DFT-HSE06 predicts that the (11-20) face of trigonal LaPbSbO6 (P312) (8.2 Å thick) has an ionization potential of 7.76 eV.

DFT-r2SCAN gives the (11-20) face of trigonal In2GaNSb2 (P3m1) (4.1 Å thick) an ionization potential of 5.27 eV.

MGGAC predicts that a sheet of rhombohedral CaMgP2Se6 (R3) (2-layer-thick film) has an ionization potential of 6.93 eV.

DFT-HSE06 gives the (100) surface of Al5P2Sb3 (Imm2) (8.3 Å film) an ionization potential of 5.62 eV.

DFT-PBEsol gives the (11-20) face of trigonal K2Hg2AsSb (P3m1) (4.7 Å thick) an ionization potential of 3.40 eV.

DFT-PBEsol gives the (11-20) face of rhombohedral lead cadmium tin telluride Pb2CdSnTe4 (R3m) (4.5 Å thick) an ionization potential of 4.90 eV.

Measurements on ZrSe2 (P-3m1) find an ionisation energy of 6.12 eV (single crystal, (001) face, photoemission). HSE12 predicts that a sheet of hexagonal ZrSe2 (zirconium diselenide) (P63mc) (2-layer-thick film) has an ionization potential of 6.37 eV.

DFT-r2SCAN gives the (001) surface of KNO2 (P21/c) (6.7 Å film) an ionization potential of 5.47 eV.

DFT (LDA) predicts that a sheet of hexagonal LaHBr2 (P63/mmc) (2-layer-thick film) has an ionization potential of 7.19 eV.

DFT-HSE06 gives the (110) face of cubic francium selenide Fr2Se (Fm-3m) (14.9 Å thick) an ionization potential of 3.45 eV.

DFT-PBEsol gives a neutral S antisite on the Hf site in a sheet of hafnium titanium sulfide Hf2TiS6 (supercell of 36 atoms) (remark: doubtful) an ionization potential of 6.17 eV.

N12-SX gives a sheet of monoclinic RhPoAt (C2/m) (3-layer-thick film) an ionization potential of 4.34 eV.